WC-type ruthenium monoboride
functional: LDA
volume: 10 Å³ per atom

ordered Mg0.5Zn0.5Cl2 (I-4, no. 82)
functional: r²SCAN
volume: 27 Å³ per atom

Hf3TiPd2 (P4mm)
functional: HSE06
volume: 19 Å³ per atom

ordered In0.5Ga0.5As0.5P0.5 (P-4m2, no. 115), [001] axis strained uniaxially by +1.5%
functional: HSE06
mean ε_trans: -0.481 %

AuInSe2 (R-3m, no. 166)
functional: GGA-PBEsol
formation enthalpy: -0.2 eV per atom

ScY3Ga2N6 (P3m1, no. 156), in the unit cell of ScIn3Ga2N6
functional: MACE-MPA-0+D3(BJ) (machine-learned potential)
remark: without LO-TO splitting
top zone-centre optical mode: 682 cm⁻¹

Ag2VPO6 (C2/m), at 4 GPa
functional: HSE06
calculated minimum direct band gap: 3.276 eV

TiS2 (Pbca)
functional: r²SCAN
volume: 17 Å³ per atom
experiment: TiS2 (C2/m): volume = 39.12 Å³/atom (diffraction)

LaYPd4Al2 (P-6m2, no. 187)
functional: GGA-PBEsol
elastic stiffness coefficient c33: 135.8 GPa
elastic stiffness coefficient c44: 31.85 GPa
ν_H: 0.338
aggregate compressional wave velocity V_P: 4.492 km s⁻¹
aggregate shear-wave velocity V_S: 2.223 km s⁻¹
Debye temperature (elastic): 277.6 K

RbClF2 (R-3m, no. 166)
functional: r²SCAN
effective mass of electrons: 1.47 m0

CrSnO2 (P63/mmc, no. 194)
functional: r²SCAN
DOS near E_F (about ±0.2 eV): 0.101 states/eV per atom
spin polarization near the Fermi level: 4.56 %
largest local magnetic moment (spin contribution): 2.631 Bohr magnetons

LaRuCoB2 (I-4m2, no. 119)
functional: PET-OMat-S (machine-learned potential)
arithmetic mean of the Voigt and Reuss shear moduli: 66.18 GPa
Hill-averaged Young's modulus: 167.0 GPa
elastic stiffness coefficient c11: 243.1 GPa
elastic stiffness coefficient c12: 78.63 GPa
elastic stiffness coefficient c13: 59.23 GPa
elastic stiffness coefficient c33: 184.5 GPa

LaPdMnGe2 (I-4m2)
functional: HSE06
calculated energy band gap: 0.0 eV

Y2AlSi3 (Imm2, no. 44)
functional: r²SCAN
formation enthalpy: -0.6 eV per atom

CaAgI5Br (P1)
functional: PET-OMAD-S (machine-learned potential)
arithmetic mean of the Voigt and Reuss shear moduli: 5.82 GPa
Hill-averaged Young's modulus: 15.48 GPa
ν_H: 0.331
aggregate compressional wave velocity V_P: 2.171 km s⁻¹
aggregate shear-wave velocity V_S: 1.090 km s⁻¹
Debye temperature (elastic): 109.7 K

CaMgS2O8 (P-3m1, no. 164)
functional: DD-r2SCANH
calculated minimum direct band gap: 10.34 eV

ordered CsVTe0.5S0.5Se2 (P1, no. 1)
functional: MACE-MPA-0 (machine-learned potential)
formation enthalpy: -0.8 eV per atom

ScPt2In (I-4m2, no. 119)
functional: RPA@r2SCAN
formation enthalpy: -0.9 eV per atom

TaRhPb (F-43m, no. 216)
functional: LDA
orientationally averaged effective hole mass (harmonic average): 0.562 m0
arithmetic mean of the Voigt and Reuss shear moduli: 60.64 GPa
Hill-averaged Young's modulus: 163.4 GPa
elastic stiffness coefficient c11: 257.0 GPa
elastic stiffness coefficient c12: 139.7 GPa

MgNbZnNi (F-43m, no. 216)
functional: WC
calculated energy band gap: 0.0 eV

GaAl4As5 (I-4)
functional: GGA-PBEsol
lowest ω_opt(Γ) (< 0 if imaginary): 98.30 cm⁻¹
average high-frequency dielectric constant: 10.18
lattice thermal conductivity (κ_xx + κ_yy + κ_zz)/3 at 300 K: 38.59 W/(m K)
in-plane (⊥ c) lattice thermal conductivity at 300 K: 39.08 W/(m K)
lattice thermal conductivity κ_L along c at 300 K: 37.60 W/(m K)
directionally averaged lattice thermal conductivity at 300 K without isotope scattering: 38.87 W/(m K)

ScSe (P63/mmc)
functional: LDA
volume: 19 Å³ per atom
experiment: ScSe (Fm-3m): volume = 20.09 Å³/atom (diffraction)

Cd5OSe4 (I-4m2, no. 119)
functional: HSE06
ρ_calc: 5.770 g/cm3
mean nearest-neighbour distance: 2.534 Å
a: 4.238 Å
c lattice constant: 28.65 Å
mean Se-site bond distance (CN = 4): 2.644 Å

VCoAs (P4/nmm)
functional: HSE06
calculated energy band gap: 0.0 eV

nickel metasilicate (NiSiO3) (R-3, no. 148)
functional: PBEsol+U+SOC
largest local magnetic moment (spin contribution): 1.754 Bohr magnetons
largest absolute orbital contribution to an atom's magnetic moment: 0.172 Bohr magnetons

FrSr2F5 (I4/mmm, no. 139)
functional: PET-MAD-S 1.6 (machine-learned potential)
lowest ω_opt(Γ) (< 0 if imaginary): -39.70 cm⁻¹

CdHgSe2 (R3m)
functional: r2SCAN+rVV10
DOS near E_F (about ±0.2 eV): 0.151 states/eV per atom
Fermi-surface average of v_F: 1.769 10⁵ m/s

Ca2PdRh (Fm-3m, no. 225)
functional: GGA-PBEsol
lowest ω_opt(Γ) (< 0 if imaginary): 92.39 cm⁻¹
conduction-electron mean free path at 300 K: 30.04 nm

IrSnSe4 (C2/m), +0.8% biaxial strain in the (100) plane
functional: rVV10
volume: 25 Å³ per atom

Ir5Co3 (P4/mmm, no. 123)
functional: r²SCAN
DOS near E_F (about ±0.2 eV): 1.094 states/eV per atom
spin polarization near the Fermi level: -7.57 %
largest local magnetic moment (spin contribution): 1.915 Bohr magnetons

LaIrP (P63/mmc, no. 194)
functional: TM
volume: 20 Å³ per atom

NiAl4 (R-3m, no. 166)
functional: HSE06
lowest ω_opt(Γ) (< 0 if imaginary): 96.31 cm⁻¹